Simulation summary

1. HfIrCu2 (P4/mmm), in the unit cell of HfIrRh2: DFT-r2SCAN ρλ figure of merit for basal-plane transport 8.050 10⁻¹⁶ Ω m², out-of-plane (c-axis) ρλ product 23.56 10⁻¹⁶ Ω m²
2. KBC (P63/mmc): DFT-r2SCAN direction-averaged hole mass m_h (harmonic mean) 0.530 mₑ
3. CdZnSn2Bi4 (I-4), at a pressure of 4.5 GPa: r2SCAN+SOC V/N 33.3 Å³ per atom
4. In3Ge (I4/mmm): DFT-r2SCAN calculated VBM–CBM gap 0.00 eV
5. Mg2CdTeSe2 (P21): DFT-PBEsol direction-averaged optical dielectric constant 5.822, polarization-averaged long-wavelength refractive index 2.413
6. TaPd2Ni (P4/mmm), -3.6% biaxial strain in the (001) plane, other dimensions held: WC DOS near E_F (about ±0.2 eV) 1.620 states/eV per atom, mean Fermi velocity ⟨v_F⟩ 1.909 10⁵ m/s, maximum site-projected spin moment 0.000 μB, spin polarization near E_F 5.45 %
7. CrZnAl2 (I-4m2): DFT-r2SCAN (remark: doubtful: a missing or small moment may come from starting with too little spin, or none) V/N 13.4 Å³ per atom
8. LaY3GePTe2 (Pm): DFT-r2SCAN V/N 28.1 Å³ per atom
9. Ba2SrWO6 (Fm-3m), in the unit cell of Ba2CaWO6: GW (G0W0@PBEsol) calculated E_g (direct) 4.570 eV
10. CsCl-type PdLi (Pm-3m): optB88-vdW (remark: without LO-TO splitting) highest optical phonon frequency at Γ 371 1/cm
11. MgTa2O6 (Imm2): PBE0 calculated VBM–CBM gap 5.29 eV [experiment: MgTa2O6 (P42/mnm): band gap 4.28 eV (absorption edge in optical transmission)]
12. InAsSSe3 (P1): DFT-r2SCAN (remark: without LO-TO splitting) highest optical phonon frequency at Γ 389 1/cm
13. La2Ag2SbP (P-6m2): AM05 formation energy -0.76 eV atom⁻¹
14. ZrIrPtAu (Pmmm): DFT-r2SCAN V/N 16.5 Å³ per atom
15. Sr2RuBO6 (Fm-3m): DFT-r2SCAN (remark: not the ground state) theoretical density 6.133 g/cm³, average nearest-neighbor distance 1.957 Å, length of lattice vector a 7.459 Å, ⟨d⟩ from the B site to its 6 NNs 1.760 Å
16. PbTi2O5 (Pmmn), at 3 GPa: TPSSh calculated E_g (direct) 3.047 eV
17. Mo2InGaO6 (Pm): DFT-HSE06 highest zone-center phonon frequency of the computed cell 768.7 1/cm, maximum site-projected spin moment 1.315 μB
18. Ca3NBi (P63/mmc): PBEsol+D3 V/N 23.7 Å³ per atom [experiment: Ca3NBi (Pm-3m): volume 23.36 Å³/atom (diffraction)]
19. Ba5La (P4/mmm): DFT-HSE06 (remark: doubtful: it relaxed to a cell whose proportions differ from the given one's by over 8%) calculated VBM–CBM gap 0.00 eV
20. Pb2GeTe2F2 (P-4m2), in the unit cell of Ba2GeTe2F2: DFT-r2SCAN min. optical phonon freq. at Γ (imag. as negative) -71.96 1/cm
21. NaO3 (Imm2): DFT-r2SCAN min. optical phonon freq. at Γ (imag. as negative) 174.3 1/cm
22. Pb3ZnS2Se2 (R3m): SevenNet-0 (machine-learned potential) (remark: without LO-TO splitting) highest optical phonon frequency at Γ 224 1/cm
23. Cr6AlGa2C3 (C2/m): DFT-PBEsol B_0 187 GPa
24. TiGeAs (P4/nmm): DFT-PBEsol ρλ figure of merit for basal-plane transport 10.81 10⁻¹⁶ Ω m², out-of-plane (c-axis) ρλ product 49.16 10⁻¹⁶ Ω m², Poisson's ratio ν_H in the Hill approximation 0.206, polycrystalline P-wave velocity 6.091 km/s, transverse wave speed c_T in a polycrystalline solid 3.707 km/s, θ_D^el 482.0 K
25. GaAl2N3 (P-3m1), +2% strain applied along the [11-20] axis: DFT (LDA) V/N 8.6 Å³ per atom
26. Ta4V2C3 (P3m1), on the lattice of Ta4Nb2C3: r2SCAN-L DOS near E_F (about ±0.2 eV) 0.383 states/eV per atom
27. Sc3ZnGa2 (P4/mmm): r2SCAN+D3(BJ) V/N 18.2 Å³ per atom
28. TiPdAg2 (Pmmn): DFT-PBEsol (remark: without LO-TO splitting) highest optical phonon frequency at Γ 231 1/cm
29. orthorhombic BaSi2: DFT-HSE06 calculated E_g (direct) 1.470 eV [experiment: BaSi2 (Pnma): smallest direct gap 1.39 eV (film, 500 nm, 295 K, direct absorption edge from photocurrent spectrum)]
30. YMn2Ga2C (P4/mmm): MACE-MPA-0 (machine-learned potential) formation energy -0.42 eV atom⁻¹
31. Ta2Se3 (P21/m), +2.4% biaxial strain in the (100) plane, other dimensions held: DFT-r2SCAN (remark: without LO-TO splitting) highest optical phonon frequency at Γ 270 1/cm
32. MgPd5 (Cmmm): DFT-r2SCAN V/N 15.1 Å³ per atom